DFT results

MoKCl6 (space group C2) by r2SCAN+U+rVV10 → average volume per atom 28 Å³/atom
NaSbTeSe (space group R3m) by HSE06+D3 → average volume per atom 26 Å³/atom
Ta5Nb6Re3Os4 (space group Cmmm) by DFT-r2SCAN → average volume per atom 16 Å³/atom
PtNbB (space group Pnma) by DFT-r2SCAN → average volume per atom 13 Å³/atom
PbPtAc2 (space group Fm-3m) by DFT-r2SCAN → average volume per atom 32 Å³/atom
NpF4 (space group I422) by DFT-HSE06 → average volume per atom 14 Å³/atom
Sr2Cu2O5 (space group Pbam) by DFT-r2SCAN → average volume per atom 12 Å³/atom
MoCrMnO6 (space group P42nm) by r2SCAN+U → average volume per atom 10 Å³/atom
Cs4PtCO3 (space group Cm) by r2SCAN+rVV10 → average volume per atom 26 Å³/atom
Co4Fe9Si3 (space group Fm-3m) by DFT-r2SCAN → average volume per atom 11 Å³/atom
Y2Pt3Si (space group P-1), no spin by DFT-r2SCAN → average volume per atom 19 Å³/atom
NaHS (space group Ama2) by DFT-r2SCAN → average volume per atom 22 Å³/atom
WMnCl5 (space group C2221) by r2SCAN+U → average volume per atom 27 Å³/atom
FeSbO4 (space group P-421m) by DFT-r2SCAN → average volume per atom 11 Å³/atom
Tl3InTe4 (space group I-42m) by DFT-r2SCAN → average volume per atom 34 Å³/atom
Rb3OI (space group Pm-3m) by r2SCAN+rVV10 → average volume per atom 34 Å³/atom
Be3CuTi2 (space group R-3m) by DFT-r2SCAN → average volume per atom 12 Å³/atom
Cs2Pt3S4 (space group Fmmm) by r2SCAN+rVV10 → average volume per atom 26 Å³/atom [lab value: volume 26.22 Å³/atom (diffraction)]
TaLuO4 (space group P21) by DFT-r2SCAN → average volume per atom 12 Å³/atom [lab value: TaLuO4 (P2/c): volume 11.92 Å³/atom (diffraction)]
Cr3O2F4 (space group P42/mnm) by DFT-PBE → average volume per atom 11 Å³/atom
Sr2MnSnO6 (space group I4/m) by DFT-r2SCAN → average volume per atom 12 Å³/atom
VRb2O3 (space group Cmcm) by r2SCAN+U → average volume per atom 20 Å³/atom
NbLuBa2O6 (space group R-3) by DFT-HSE06 → average volume per atom 15 Å³/atom
MgInGaTe4 (space group I-4) by r2SCAN+rVV10 → average volume per atom 33 Å³/atom